Calculated properties

CuAlCl4 in P-42c (+1.5% shear strain between [001] and [110]) was studied in hybrid DFT (HSE06), where its calculated E$_{g}$^dir equals 4.646 eV. When unstrained CuAlCl4 (P-42c) is measured, the optical gap is 4.39 eV (powder, diffuse reflectance).

Within LAK, tetragonal Ba1 Ca1 O6 Zr2 in P4/mmm (on the lattice of BaSrZr2O6) is found to have an average electron effective mass of 0.55 m0.

Al2InN3 in P-3m1 (-1% biaxial strain in the (0001) plane) was studied in mBJ, where its calculated energy gap equals 3.43 eV.

Within PBE0@PBE, rock-salt RbH in Fm$\bar{3}$m is found to have a calculated energy gap of 4.56 eV. As measured, it has a band gap of 4.91 eV (powder, optical transmission).

rhombohedral Bi1 Ga1 In2 O6 in R3 was studied in DFT (r2SCAN), where its lowest zone-center optical phonon frequency (negative if imaginary) equals 107.3 1/cm.

rhombohedral Au2 I3 in R$\bar{3}$c was studied in DFT (PBEsol), where its DOS within ~0.2 eV of E$_{F}$ equals 0.824 states/eV per atom.

Within DFT (PBEsol), tetragonal K1 Na1 S6 Ta2 in P4/mmm (at 4 GPa) (remark: doubtful) is found to have a DOS within ~0.2 eV of E$_{F}$ of 0.295 states/eV per atom.

SiCO4 in P21 (-2.4% biaxial strain in the (001) plane) was studied in HSE06@PBE, where its calculated E$_{g}$^dir equals 8.547 eV.

Within PET-MAD-S 1.6 (machine-learned potential), monoclinic H2 Na2 O1 Se1 in Pm (at 12 GPa) is found to have a V/N of 11.7 A^3/atom.

hexagonal Cu1 Ni1 in P$\bar{6}$m2 was studied in SCAN, where its Fermi velocity averaged over the Fermi surface equals 3.700 10⁵ m/s.

Within PET-OMat-S (machine-learned potential), tetragonal K1 O2 S1 Sb1 in P4mm is found to have an elastic stiffness coefficient c$_{44}$ of 25.86 GPa, a Poisson's ratio (Voigt–Reuss–Hill average) of 0.263, a speed of sound (longitudinal, polycrystalline) of 5.002 km/s, a S-wave velocity of the polycrystalline material of 2.835 km/s and a Debye temperature from elastic wave velocities of 348.6 K.

Within DFT-LDA, PbMgSSe in P3m1 is found to have an orientationally averaged effective hole mass (harmonic average) of 0.568 m0.

gamma-TiH in P4$_{2}$/mmc (+3% biaxial strain in the (001) plane) was studied in LDA (VWN), where its DOS within ~0.2 eV of E$_{F}$ equals 0.673 states/eV per atom and its Fermi velocity averaged over the Fermi surface equals 2.363 10⁵ m/s.

trigonal Mg3 S1 Te2 in P3m1 was studied in DFT (PBEsol), where its V/N equals 29.4 A^3/atom.

Within DFT (PBE), tetragonal Pt1 Si4 in P4/nbm (-4.5% uniaxial strain along [100], other dimensions held) is found to have a mean nearest-neighbour (NN) spacing of 2.470 angstrom, a d$_{min}$(Si–first shell) of 2.470 angstrom and a distance from Si to its farthest first-shell neighbor of 3.179 angstrom.

Ba2HfTaO6 in P4/mmm (-2.4% uniaxial strain along [001]) was studied in DFT (PBE) (remark: doubtful: the k-mesh, or the interpolation on it, may be too coarse), where its DOS within ~0.2 eV of E$_{F}$ equals 0.195 states/eV per atom.

Within DFT (PBE), tetragonal Mg1 Pb1 Te4 Zn2 in P$\bar{4}$m2 (on the lattice of MgCdZn2Te4) is found to have a calculated energy gap of 0.85 eV.

Within MACE-MPA-0 (machine-learned potential), Sc3AlN in Pm-3m (on the lattice of Sc3InN) is found to have a speed of sound (longitudinal, polycrystalline) of 7.500 km/s, a S-wave velocity of the polycrystalline material of 4.717 km/s and a Debye temperature from elastic wave velocities of 590.7 K.

Within DFT (PBE), Co2ZnC in Fm-3m is found to have a DOS within ~0.2 eV of E$_{F}$ of 0.721 states/eV per atom and a Fermi velocity averaged over the Fermi surface of 1.723 10⁵ m/s.

Within DFT (r2SCAN), orthorhombic Hf2 O9 Pb3 Zr1 in Cmmm is found to have a mass density of 9.437 g/cm^3, a mean nearest-neighbour (NN) spacing of 2.185 angstrom, a cell length a of 5.863 angstrom, a lattice parameter b of 17.64 angstrom, a lattice parameter c of 4.130 angstrom and a mean distance d$_{avg}$ of the 6 nearest atoms from the Hf site of 2.068 angstrom.

tetragonal Ba2 Hf1 O6 Zr1 in P4/mmm (started as P4mm) was studied in vdW-DF-cx (remark: doubtful: it includes the strain energy of another functional's geometry), where its total-energy difference E − E_P4/mmm equals -0.28 meV per atom.

hexagonal N2 Sn1 Zn1 in P$\bar{6}$m2 was studied in PBE+D3(BJ), where its mass density equals 5.925 g/cm^3, its mean nearest-neighbour (NN) spacing equals 1.994 angstrom, its cell length a equals 3.453 angstrom, its lattice parameter c equals 5.757 angstrom and its mean distance d$_{avg}$ of the 3 nearest atoms from the Sn site equals 1.994 angstrom.

Within DFT (PBEsol), trigonal Hf2 N2 Se1 in P$\bar{3}$m1 is found to have an incompressibility of 172 GPa.

tetragonal Mo1 O2 in P4$_{2}$/mnm (on the lattice of VO2) was studied in DFT (PBEsol), where its DOS within ~0.2 eV of E$_{F}$ equals 0.391 states/eV per atom.